First-principles data

orthorhombic Cu2Ni2Nb [Cmcm, No. 63]
functional: r2SCAN-L
volume: 12.5 Å³/atom

trigonal SnTlV2Ti7C8 [P3m1, No. 156]
functional: DFT-r2SCAN
volume: 11.6 Å³/atom

rhombohedral ZrMgS3 [R-3, No. 148]
functional: r2SCAN+rVV10
volume: 20.9 Å³/atom

Er2ZrNi2 [R-3]
functional: DFT-r2SCAN
volume: 20.2 Å³/atom

monoclinic Ni2Cu3SbO6 [C2/m, No. 12]
functional: r2SCAN+U
volume: 11.7 Å³/atom

trigonal Zr3Mg2CaN6 [P-3m1, No. 164]
functional: DFT-r2SCAN
volume: 12.1 Å³/atom

CoAlGeO5 [P-1]
functional: DFT-r2SCAN
volume: 9.6 Å³/atom

cubic ordered Na0.5Li1.5O [Ia-3, No. 206]
functional: DFT-r2SCAN
volume: 9.8 Å³/atom

triclinic Mn9Li4O20 [P-1, No. 2]
functional: r2SCAN+U
volume: 10.3 Å³/atom

Li7TlCo8C32O32 [R3m]
functional: DFT-r2SCAN
volume: 17.3 Å³/atom

Ba2ZnSb2 [Ibam]
functional: r2SCAN+rVV10
volume: 35.6 Å³/atom
observed: volume 35.37 Å³/atom (200 K, diffraction)

orthorhombic Ir8Sr3Ge7Si [Amm2, No. 38]
functional: DFT-r2SCAN
volume: 18.6 Å³/atom

AcNiC2 [Pmc21]
functional: DFT-r2SCAN
volume: 15.0 Å³/atom

hexagonal Ra2N [P63mc, No. 186]
functional: r2SCAN+rVV10
volume: 38.1 Å³/atom

Sc2Si2Te3Se2S [P1]
functional: r2SCAN+rVV10
volume: 27.3 Å³/atom

tetragonal Au4Mg2Cs [P4/mmm, No. 123]
functional: DFT-PBEsol
volume: 23.9 Å³/atom